Computed values

compound; symmetry; case; theory; remark; result; experiment
PdAg3(11-20) slab; P-6m2; film 8.4 angstroms in thickness; PBEsol; -; surface energy 1.4 J/m2; -
Hf2ZrTi2N5; Imm2; (010) surface, 4.4 Å film; r2SCAN+rVV10; -; calculated band-gap energy 0.0 eV; -
wurtzite GaN(10-10) slab; P63mc; film 11.0 angstroms in thickness; r2SCAN; doubtful: it includes the strain energy of another functional's geometry; surface energy 2.0 J/m2; -
SnPb2CGe2; I-4m2; -; MACE-MPA-0 (machine-learned potential); -; heat of formation 0.6 eV/atom; -
Mn2AlB2 MAB phase; -; Fe incorporated on the Mn sublattice, 1-in-10 replacement; PBEsol; -; "lattice parameter a 2.872 angstrom; b lattice parameter 10.99 angstrom; c-axis lattice parameter 2.804 angstrom; average bond length at the dopant site (6 nearest neighbors) 2.117 angstrom; relative change in mean atomic volume 0.311 %"; -
Li2HfWO6; R3; Na substituting for Li (3-fold site), 1 in 8; PBE; -; energy of substitution 0.8 eV; -
wurtzite CdTe(10-10) slab; P63mc; film 4.0 angstroms in thickness; PBE0@PBE; -; calculated band-gap energy 3.2 eV; CdTe (P63mc): band gap = 1.47 eV (film, UV-Vis absorption)
ZnCdHg10Te12; P1; -; rev-vdW-DF2; -; electron effective mass 0.49 mₑ; -
CaHfIrZn(110) slab; F-43m; film 9.4 angstroms in thickness; PBEsol; -; "⟨dNN⟩ 2.698 angstrom; height difference between the highest and lowest nuclei in the film 8.801 angstrom; smallest interatomic separation 2.609 angstrom"; -
ordered Zr0.5Ti0.5O2; Pmn21; -; PBEsol; -; volume 19 Å^3/atom; -
TiMn2B6; R-3m; -; r2SCAN+rVV10; doubtful; heat of formation -0.6 eV/atom; -
CdHgZnTe3; P1; Sb substituting for Te (site 1 of 6), 1 in 18; PBEsol; doubtful; energy of substitution 1.2 eV; -